Task: estimate the PET-OMAD-S+D3(BJ) (machine-learned potential) result for Al2SSe [P-6m2, No. 187] (-1.5% equibiaxial strain in (0001)).
Answer: V/N 21.5 Å^3/atom

Q: What does PBE give for AlN5Sc4 [I4/mmm, No. 139] (at 5 GPa)?
A: The V/N is 10.7 Å^3/atom.

Q: What does PBE give for In2N4ScY [Cm, No. 8]?
A: The V/N is 13.1 Å^3/atom.

Task: estimate the PBEsol result for C4GeSn5 [R3m, No. 160].
Answer: V/N 18.1 Å^3/atom

Task: estimate the r²SCAN+rVV10 result for CdSSeZn [P3m1, No. 156].
Answer: V/N 23.7 Å^3/atom

Task: estimate the PBEsol result for HfO8Zr3 [Pmm2, No. 25] (+3% [001] uniaxial strain).
Answer: V/N 11.3 Å^3/atom

Q: What does PBE give for B2 OsZr?
A: The V/N is 17.6 Å^3/atom.
Experimentally, it has a volume of 17.37 Å³/atom (diffraction).

Q: What does GFN1-xTB (tight binding) give for CSi3 [P3m1] (+0.5% uniaxial strain along [0001])?
A: The V/N is 16.3 Å^3/atom.

Task: estimate the vdW-DF-C09 result for AgBr4Sc [P2/m, No. 10] (-2.4% [001] uniaxial strain).
Answer: V/N 27.1 Å^3/atom

Task: estimate the GFN1-xTB (tight binding) result for CuPt-ordered GaInP2 [R3m, No. 160] (-1.5% equibiaxial strain in (0001)).
Answer: V/N 23.6 Å^3/atom

Task: estimate the PBE+D3 result for Ge3Si3N8 [P-6] (-2% biaxial strain in the (0001) plane).
Answer: V/N 11.2 Å^3/atom

Task: estimate the PET-MAD-S 1.6 (machine-learned potential) result for Hg5Zn3S4Se4 [Cm].
Answer: V/N 25.2 Å^3/atom